{"compound": "cubic PdMgF6", "space_group": "Fm-3m", "method": "r2SCAN", "mean atomic volume [Å³ per atom]": 14.5, "observed": "PdMgF6 (R-3): volume 12.06 Å³/atom (diffraction)"}
{"compound": "Heusler LuCu2In", "space_group": "Fm-3m", "method": "r2SCAN+SOC", "mean atomic volume [Å³ per atom]": 17.1, "observed": "volume 17.24 Å³/atom (diffraction)"}
{"compound": "orthorhombic ordered Zn0.5Cd0.5Se", "space_group": "Pmc21", "method": "HSE06", "mean atomic volume [Å³ per atom]": 26.0}
{"compound": "tetragonal Ru2ScP2", "space_group": "I4/mmm", "method": "HSE06", "mean atomic volume [Å³ per atom]": 14.5}
{"compound": "tetragonal CrTa2", "space_group": "P4/nmm", "method": "GAM", "mean atomic volume [Å³ per atom]": 16.1}
{"compound": "hexagonal ZnCsP", "space_group": "P63/mmc", "method": "WC", "mean atomic volume [Å³ per atom]": 27.4}
{"compound": "NaCl-type GaTe", "method": "OFR2", "mean atomic volume [Å³ per atom]": 24.3, "observed": "GaTe (C2/m): volume 29.94 Å³/atom (diffraction)"}
{"compound": "triclinic GaAlZn3CdNa2Te8", "space_group": "P1", "method": "LDA", "mean atomic volume [Å³ per atom]": 30.7}
{"compound": "cubic BaSiF6", "space_group": "Fm-3m", "system": "+3% equibiaxial strain in (001)", "method": "PET-MAD-S 1.6 (machine-learned potential)", "mean atomic volume [Å³ per atom]": 20.7, "observed": "unstrained BaSiF6 (R-3m): volume 13.08 Å³/atom (diffraction)"}
{"compound": "α-CF4", "space_group": "C2/c", "system": "1 GPa", "method": "rVV10", "mean atomic volume [Å³ per atom]": 11.6, "observed": "CF4 (C2/c) at ambient pressure: volume 13.28 Å³/atom (diffraction)"}
{"compound": "NiPdAu2Sb8", "space_group": "I4/mmm", "method": "BEEF-vdW", "mean atomic volume [Å³ per atom]": 25.7}
{"compound": "monoclinic BiLaRbKSe4", "space_group": "P2/m", "method": "PBEsol", "mean atomic volume [Å³ per atom]": 31.5}